Task: estimate the LDA result for Sc-substituted wurtzite GaN (16.7% cation-site substitution) ((0001)-oriented film at +2% biaxial strain, single Ga40Sc8N48 special quasirandom structure) (remark: not checked against measurements).
Answer: lattice parameter a 3.272 Å and c-axis lattice constant 5.075 Å

Q: What does LDA give for Y-substituted wurtzite AlN (33.3% cation-site substitution) ((0001)-oriented film at 0% biaxial strain, single Al32Y16N48 special quasirandom structure) (remark: not checked against measurements)?
A: The lattice parameter a is 3.325 Å and the c-axis lattice constant is 5.107 Å.

Task: estimate the LDA result for In-substituted wurtzite GaN (8.33% cation-site substitution) ((0001)-oriented film at -2% biaxial strain, single Ga44In4N48 special quasirandom structure) (remark: not checked against measurements).
Answer: lattice parameter a 3.118 Å and c-axis lattice constant 5.238 Å

Q: What does r²SCAN+rVV10 give for AlN, layered hexagonal, buckling suppressed by constraint, Gd dopant on 16.7% of cation sites (pinned to the wurtzite polymorph's (0001) surface mesh, biaxial in-plane strain of +3%, cation disorder from a single Al40Gd8N48 SQS) (remark: not checked against measurements)?
A: The lattice parameter a is 3.324 Å and the c-axis lattice constant is 4.554 Å.

Q: What does GGA-PBEsol give for polar orthorhombic (Pca21) HfO2 with Y on 6.25% of the cation sites, Ce on 3.12% of the cation sites and compensating vacancies on 1.56% of the O sites (stress-free, one quasi-random Hf29Y2CeO63 cell)?
A: The lattice parameter a is 5.246 Å, the unit-cell dimension along the b axis is 5.046 Å and the c-axis lattice constant is 5.082 Å.

As measured, AuCd (Pm-3m) has a = 3.312 Å (β, bcc, phase stable above 100 °C).
Q: What does r²SCAN give for CsCl-type AuCd (remark: the lattice has imaginary phonons at 295 K in one or more functionals)?
A: The lattice parameter a is 3.3522 Å.

Experiment gives Zr5Ge3 (P63/mcm) a = 7.99, c = 5.59 Å (D8_8).
Task: estimate the r²SCAN result for Zr5Ge3 in P6_3/mcm.
Answer: lattice parameter a 8.083 Å and c lattice constant 5.616 Å

Q: What does GGA-PBEsol give for perovskite-phase BaZrO3 with Ca occupying 1 of the Ba sites in 8 formula units (stress-free, space group Pm, pseudocubic axes a ≤ b ≤ c) (remark: not checked against measurements)?
A: The lattice parameter a is 4.155 Å, the length of lattice vector b is 4.162 Å, the c lattice parameter is 4.180 Å, the V per formula unit is 72.30 Å3, the mean interoctahedral B–X–B bond angle is 168.0 deg and the maximum deviation of the cell angles from 90° is 0.1 deg.

Task: estimate the r²SCAN+rVV10 result for AlN, layered hexagonal, buckling suppressed by constraint, Y dopant on 16.7% of cation sites (zero stress, one Al40Y8N48 special quasirandom structure (SQS)) (remark: not checked against measurements).
Answer: lattice parameter a 3.398 Å and c-axis lattice constant 4.373 Å

Task: estimate the r²SCAN result for wurtzite AlN with Zr on 6.25% of the cation sites and compensating vacancies on 2.08% of the cation sites ((0001) film at 0% biaxial strain, one quasi-random Al44Zr3N48 cell) (remark: not checked against measurements).
Answer: lattice parameter a 3.153 Å and c-axis lattice constant 4.965 Å

Q: What does r²SCAN give for GaN in P6_3mc (hexagonal wurtzite)?
A: The lattice parameter a is 3.187 Å and the c lattice constant is 5.192 Å.

Task: estimate the r²SCAN result for Mg-doped wurtzite ZnO with Mg on 50% of cation sites, confined to alternate (0001) planes (fully relaxed Zn24Mg24O48 supercell) (remark: not checked against measurements).
Answer: lattice parameter a 3.261 Å and c-axis lattice constant 5.130 Å

Task: estimate the r²SCAN+rVV10 result for SrSnO3 with the perovskite structure ((001) film, biaxial ε_∥ = 0%, SG Pnma, pc axes a ≤ b) (remark: not checked against measurements).
Answer: lattice parameter a 4.037 Å, length of lattice vector b 4.037 Å, c lattice parameter 4.038 Å, V per formula unit 65.83 Å3, mean interoctahedral B–X–B bond angle 158.0 deg and maximum deviation of the cell angles from 90° 0.1 deg

Q: What does GGA-PBEsol give for perovskite CdHfO3 (stress-free, space group R3c, pseudocubic axes a ≤ b ≤ c)?
A: The lattice parameter a is 3.989 Å, the length of lattice vector b is 3.989 Å, the c lattice parameter is 3.989 Å and the V per formula unit is 63.32 Å3.

Q: What does LDA give for Sn-doped rutile TiO2 (1 Sn replacing Ti in 8 formula units) ((110) film coherently strained to IrO2, space group P1, ideal rutile axes with a ≤ b) (remark: not checked against measurements)?
A: The lattice parameter a is 4.463 Å, the length of lattice vector b is 4.463 Å, the c lattice parameter is 3.140 Å, the V per formula unit is 31.27 Å3 and the maximum deviation of the cell angles from 90° is 0.6 deg.

Q: What does r²SCAN+rVV10 give for Ti-doped polar orthorhombic ZrO2 (Pca2₁) with Ti on 25% of cation sites (zero stress, one Zr24Ti8O64 special quasirandom structure (SQS)) (remark: not checked against measurements)?
A: The lattice parameter a is 5.311 Å, the unit-cell dimension along the b axis is 4.979 Å and the c-axis lattice constant is 5.035 Å.

Task: estimate the r²SCAN result for rs-Al0.75Sc0.25N doped with 12.5 cat.% Mg and compensated by V_N on 4.17% of the N sites (zero stress, one Al30Sc12Mg6N46 special quasirandom structure (SQS)) (remark: not checked against measurements).
Answer: lattice parameter a 4.221 Å

Task: estimate the r²SCAN+rVV10 result for TiO2:Al,Ta (rutile, 4 Al_Ti + 4 Ta_Ti in 8 f.u.) (minimum-energy configuration among those sampled, fully optimized, P-421m symmetry, axes as in undistorted rutile, ordered a ≤ b) (remark: not checked against measurements).
Answer: lattice parameter a 4.558 Å, length of lattice vector b 4.558 Å, c lattice parameter 2.958 Å and V per formula unit 30.73 Å3

Q: What does r²SCAN give for GaN (wurtzite), Ca content 16.7% and Nb content 8.33% of cation sites (zero stress, one Ga36Ca8Nb4N48 special quasirandom structure (SQS)) (remark: not checked against measurements)?
A: The lattice parameter a is 3.310 Å and the c-axis lattice constant is 5.290 Å.

Task: estimate the r²SCAN result for Al-doped wurtzite Zn0.67Mg0.33O with Al on 4.17% of cation sites and charge-compensating vacancies on 2.08% of cation sites (zero stress, one Zn29Mg16Al2O48 special quasirandom structure (SQS)) (remark: not checked against measurements).
Answer: lattice parameter a 3.241 Å and c-axis lattice constant 5.161 Å

Q: What does r²SCAN give for HfO2:Ba (Pca2₁, 6.25% cation-site substitution, 3.12% of O sites vacant for charge balance) ((001)-oriented film at 0% biaxial strain, single Hf30Ba2O62 special quasirandom structure) (remark: not checked against measurements)?
A: The lattice parameter a is 5.295 Å, the unit-cell dimension along the b axis is 5.030 Å and the c-axis lattice constant is 5.121 Å.

Experimentally, Al2La (Fd-3m) has a = 8.14 Å (C15).
Task: estimate the RPBE result for MgCu2-type Al2La.
Answer: lattice parameter a 8.2126 Å

In experiments on LaPt4Ge12 (Im-3), a = 8.623 Å.
Q: What does r²SCAN give for filled skutterudite LaPt4Ge12?
A: The lattice parameter a is 8.659 Å.

Task: estimate the r²SCAN result for Sc-doped zinc-blende GaN (37.5% of cations replaced) (zero stress, one Ga30Sc18N48 special quasirandom structure (SQS)).
Answer: lattice parameter a 4.640 Å

Task: estimate the LDA result for rutile TiO2 (P42/mnm phase, (001) film at 25% of the coherency strain on RuO2, ideal rutile frame with a ≤ b) (remark: not checked against measurements).
Answer: lattice parameter a 4.521 Å, length of lattice vector b 4.521 Å, c lattice parameter 2.932 Å and V per formula unit 29.97 Å3

Task: estimate the r²SCAN result for layered hexagonal (held flat) GaN with Y on 16.7% of the cation sites (clamped to the wurtzite phase's (0001) plane at -1% biaxial strain, one quasi-random Ga40Y8N48 cell) (remark: not checked against measurements).
Answer: lattice parameter a 3.259 Å and c-axis lattice constant 5.424 Å

Measurements on LiIrGa2 (Fm-3m) find a = 6.032 Å (295 K, powder X-ray diffraction).
Task: estimate the RPBE result for full-Heusler LiIrGa2.
Answer: lattice parameter a 6.143 Å

Q: What does r²SCAN+rVV10 give for zinc blende Al0.83Sc0.17N with Gd on 16.7% of the cation sites (stress-free, one quasi-random Al32Sc8Gd8N48 cell) (remark: not checked against measurements)?
A: The lattice parameter a is 4.603 Å.

Task: estimate the LDA result for Pca2₁ Hf0.5Zr0.5O2 with Al on 12.5% and Ta on 12.5% of the cation sites (zero stress, one Hf12Zr12Al4Ta4O64 special quasirandom structure (SQS)) (remark: not checked against measurements).
Answer: lattice parameter a 5.193 Å, unit-cell dimension along the b axis 4.919 Å and c-axis lattice constant 4.966 Å

Q: What does GGA-PBEsol give for a (001) superlattice of rock-salt SrO and BaO (3 and 1 cation planes in turn, stress-free, space group P4/mmm, pseudocubic axes a ≤ b) (remark: not checked against measurements)?
A: The lattice parameter a is 5.233 Å, the length of lattice vector b is 5.233 Å, the c lattice parameter is 5.227 Å and the V per formula unit is 35.79 Å3.

Task: estimate the r²SCAN result for wurtzite Al0.67Sc0.33N with substitutional Be on 12.5% of cations, charge-compensated by N vacancies on 4.17% of the N sublattice (zero stress, one Al26Sc16Be6N46 special quasirandom structure (SQS)) (remark: not checked against measurements).
Answer: lattice parameter a 3.274 Å and c-axis lattice constant 4.875 Å

Task: estimate the r²SCAN result for Si in Fd-3m (under a constant hydrostatic pressure of 4 GPa).
Answer: lattice parameter a 5.372 Å